DFT results

crystal  symmetry  functional  remark  local spin moment on Fe [μB]  lab value
perovskite FeDyO3  -  RPBE  4f moments left out  3.61  -
BaFeF4  Cmc21  DFT-HSE06  -  3.42  ordered moment = 4.1 μB (for Fe, 4.2 K)
triclinic FeGeO6H6  P1, no. 1  r2SCAN+rVV10  -  3.47  -
L10 PtFe  -  DFT-PBE  -  2.98  ordered moment = 2.8 μB (for Fe, by neutron diffraction, on a bulk sample)
orthorhombic FeLa4Sb2Se10  Pbcm, no. 57  r2SCANh  -  3.37  -
C14 Fe2Sc  P63/mmc, no. 194  DFT-r2SCAN  -  2.48  -
trigonal FeBr2  P-3m1, no. 164  DFT-PBEsol  -  3.37  ordered moment = 4.2 μB (for Fe, 4.2 K)
cubic FeGe  -  OFR2  -  1.17  ordered moment = 1 μB (cubic B20, for Fe, quoted from earlier work)